Simulation summary

We ran HSE06 with spin-orbit coupling on Bi2CdHfO6 [Pc] and found that its HSE06 spin-splitting energy ΔE at the CBM is 12 meV, its Rashba parameter at the conduction band minimum (HSE06) is 0.28 eV Å, its uniaxial spin fraction at the CB edge (HSE06) is 56 % and its overall weight of one spin axis in the CB-edge spin texture with the HSE06 hybrid functional is 54 %. When GaTeCl [Pnnm] is calculated with r²SCAN+D4, the magnetization M is 0.00 μB/atom. When manganese(III) oxide [R-3] is calculated with HSE, the maximum local magnetic moment is 4.08 μB, the μ_0M_s is 0.00 T and the energy advantage of parallel spin alignment over the best alternative arrangement is -53 meV per magnetic atom. When Mn2O3 (Pbca) is measured, the ordered moment is 3.5 μB (for Mn, 2 K, neutron powder diffraction). When BiNd2N [P4/nmm] is calculated with r²SCAN+rVV10, the crystallographic density Dx is 8.19 g cm⁻³, the signed distance to the hull of all other phases (positive above) is 5 meV atom⁻¹ and the Fermi-level density of states is 0.12 per eV per atom. When sodium metavanadate [Pc] is calculated with r²SCAN, the E_f is -2.44 eV/atom. As measured, NaVO3 (C2/c) has a formation enthalpy of -1145.8 kJ/mol, or -2.3751 eV/atom (298 K). When FeOCl-type titanium nitride bromide is calculated with r²SCAN+D4, the hole effective mass in the lightest direction is 0.21 mₑ, the VB1–VB2 splitting at the VBM is 0.22 eV and the average in-plane hole effective mass is 0.27 mₑ. When LuLa4 [Immm] is calculated with isotropic Eliashberg theory in PBEsol, the superconducting transition temperature from isotropic Eliashberg theory is 8.3 K. We ran r²SCAN on Cd6KAs4 [R-3m] and found that its calculated band-gap energy is 0.00 eV. We ran r²SCAN on BeAs [P2_1/m] (temperature: 300) and found that its proportion of heat-carrying phonon scattering due to four-phonon interactions in an r2SCAN BTE calculation at 300 K is 14 % and its Λ at κ_cum/κL = 0.5 (r2SCAN phonon BTE, 300 K) is 45.4 nm. We ran r²SCAN+rVV10 on cesium bismuth bromide [P-3m1] and found that its magnetization M is 0.00 μB/atom. When NiZrTiN2 [I4mm] is calculated with r²SCAN, the magnetization M is 0.00 μB/atom. When BiAg2NaCl6 [R-3] is calculated with r²SCAN+rVV10, the average volume per atom is 25.6 Å³ per atom. We ran r²SCAN on Zr2MgCaN4 [R-3m] and found that its ion-clamped dielectric constant is 8.11, its lowest optical phonon frequency ω_opt(Γ) is 84 cm-1, its maximum phonon frequency ω_max at Γ (with NAC) is 649 cm-1, its lowest IR-active phonon frequency is 149 cm-1 and its static birefringence is 3.46. We ran HSE on Au2Ba3O6 [Pmmm] and found that its calculated band-gap energy is 3.17 eV. When CdSiP2 [I-42d] is calculated with evGW0 from r²SCAN, the evGW0 direct band gap is 2.22 eV. In experiments on it, the smallest direct gap is 2.71 eV (chalcopyrite, 90 K, thermoreflectance). We ran r²SCAN on SnPd2Lu [Fm-3m] and found that its crystallographic density Dx is 11.36 g cm⁻³, its E_coh is 4.84 eV/atom and its Fermi-level density of states is 0.398 per eV per atom. When sodium hydrosulfide [P2_1/m] is calculated with r²SCAN+rVV10, the magnetization M is 0.00 μB/atom. We ran LDA on BiPbTe [P3m1] (compare: mixture) and found that its calculated Eg (LDA) is 0.00 eV. When In3ZrY3Lu [P-31m] is calculated with r²SCAN, the crystallographic density Dx is 6.65 g cm⁻³, the signed distance to the hull of all other phases (positive above) is 41 meV atom⁻¹, the E_coh is 4.18 eV/atom and the Fermi-level density of states is 0.87 per eV per atom. When RbHgCO3F [P-6] is calculated with r²SCAN, the calculated band-gap energy is 2.19 eV. When Pd7Yb4Ge6 [Im-3m] is calculated with a learned potential, quasi-harmonic to first order, on a structure that the potential relaxed and DFT didn't, the linear thermal expansion coefficient αc at 300 K calculated with a machine learning interatomic potential is 13.2 ×10⁻⁶ K⁻¹. When SnCaAs [Pnma] is calculated with r²SCAN, the magnetization M is 0.00 μB/atom. When Ni4AcGe [P-6m2] is calculated with phonons alone in r²SCAN, at 300 K, the electronic mean free path ℓ at T = 300 K calculated with r²SCAN is 7.4 nm. When TaSeCl [P6_3mc] (temperature: 300) is calculated with Boltzmann equation in PET-OMAD, on a structure that the potential relaxed and DFT didn't, the mean lattice thermal conductivity κL at 300 K (BTE, machine learning potential) is 35.13 W/(m·K), the average lattice thermal conductivity without isotope scattering at 300 K from the Boltzmann transport equation with a machine-learned interatomic potential is 36.90 W/(m·K), the average phonon linewidth-to-frequency ratio at 300 K from the Boltzmann transport equation with a machine-learned interatomic potential is 0.4 %, the wave-like tunneling fraction of κL at 300 K from the Boltzmann transport equation with a machine learning potential is 0.0 %, the Γ_4ph/Γ_total of heat-carrying modes (300 K, BTE, ML potential) is 4 % and the κ-weighted median phonon MFP (MLIP, BTE, 300 K) is 134.9 nm.